First-principles data

ordered GaSb0.25P0.75 [P-43m] | PET-OMAD-S (machine-learned potential) | volume per atom 22.0 Å^3/atom
rock-salt rubidium iodide [Fm-3m] | RPBE | hole eff. mass (directional harmonic avg.) 1.473 m₀
La2TiGaO6 [R-3] | SevenNet-l3i5 (machine-learned potential) | lowest optical-branch frequency at the BZ center (negative for an imaginary mode) -52.56 1/cm
tetragonal perovskite potassium niobate, ε_[100] = +0.8%, uniaxial | DFT-PBEsol | volume per atom 12.8 Å^3/atom; vs measured: unstrained KNbO3 (P4mm): volume 12.98 Å³/atom (diffraction)
Ti4CN3 [C2/m], (001) plane strained biaxially by -1.2% | DFT-PBEsol | lattice parameter a 9.800 Å | lattice constant b 2.951 Å | c-axis lattice parameter 5.208 Å | calculated density 5.496 g/cm3 | mean nearest-neighbour (NN) spacing 2.089 Å | minimum first-shell distance around N 2.087 Å
Mn3Pt [P-4m2], (001) plane strained biaxially by -0.75% | DFT (r2SCAN) | magnetic moment per atom 0.00 μB per atom
MnPtAgSn [F-43m], in the MnPtAgGe lattice | DFT-PBEsol | mean nearest-neighbour (NN) spacing 2.710 Å | avg. NN distance at the Sn site (8 neighbors) 2.710 Å
ordered PdSe0.5Te0.5 [P-6m2], (0001) plane strained biaxially by -1% | DFT (LDA) | electronic density of states near the Fermi level (within about 0.2 eV) 0.542 states/eV per atom
Sr2CdP2 [Ibam] | PBE+D3 | volume per atom 26.9 Å^3/atom
PbSi5C3Ge3 [Cm] | SevenNet-0 (machine-learned potential) | compression modulus 90 GPa
ZrP2 (zirconium diphosphide) [Pnma], ε_[010] = +3%, uniaxial | DFT-PBE | longest Zr bond length in the first coordination shell 2.810 Å | mean ε_trans -0.644 %
Au4InAg [R3], (0001) plane strained biaxially by +1% | DFT-PBEsol (remark: doubtful) | strain energy E_s 2.134 meV per atom
GaAlBSb3 [Cm] | DFT (LDA) | volume per atom 23.4 Å^3/atom
Sr2MnRePb4 [I-4m2] | PET-OMat-S (machine-learned potential) (remark: doubtful: it relaxed to a cell whose proportions differ from the given one's by over 8%) | volume per atom 29.7 Å^3/atom
layered hexagonal AlN [P63/mmc], at 10 GPa | PBEsol+D3(BJ) | volume per atom 9.2 Å^3/atom; vs measured: AlN (P63mc) at ambient pressure: volume 10.43 Å³/atom (diffraction)
cubic STO [Pm-3m], ε_[111] = +1.5%, uniaxial | DFT-PBE | volume per atom 12.3 Å^3/atom; vs measured: unstrained SrTiO3 (Pm-3m): volume 11.85 Å³/atom (diffraction)
Ca2SnVO6 [P4/mmm] | DFT-PBEsol (remark: doubtful) | magnetic moment per atom 0.07 μB per atom
SiC (silicon carbide) [P3m1], (10-10) plane strained biaxially by +3% | hybrid DFT (HSE06) | calculated minimum vertical band gap 3.815 eV; vs measured: unstrained SiC (3C, F-43m): smallest direct gap 6.0 eV (298 K)
MgCd2ZnTe4 [Pm], at p = 6 GPa | DFT-PBEsol | volume per atom 28.6 Å^3/atom
CuInCl4 [P2/m], at p = 8 GPa | GW (G0W0 from PBE) | calculated E_gap 1.79 eV
Sn11Si [Cm] | DFT-PBE | electronic density of states near the Fermi level (within about 0.4 eV) 0.112 states/eV per atom
CdMnSe2 [R3m] | PET-OMat-S (machine-learned potential) (remark: not the ground state) | second-order elastic constant C44 11.41 GPa | ν (Hill average) 0.371 | longitudinal sound speed in the polycrystalline material 3.588 km s⁻¹ | S-wave velocity of the polycrystalline material 1.622 km s⁻¹ | elastic-constant Debye temperature T_D 179.9 K
In2ClBr [R-3m] | DFT-PBEsol | second-order elastic constant C33 22.73 GPa | second-order elastic constant C44 13.08 GPa | ν (Hill average) 0.381 | longitudinal sound speed in the polycrystalline material 2.579 km s⁻¹ | S-wave velocity of the polycrystalline material 1.129 km s⁻¹ | elastic-constant Debye temperature T_D 119.0 K
NbSSe, two-dimensional (2D) nanosheet | rSCAN (remark: doubtful) | workfunction 5.82 eV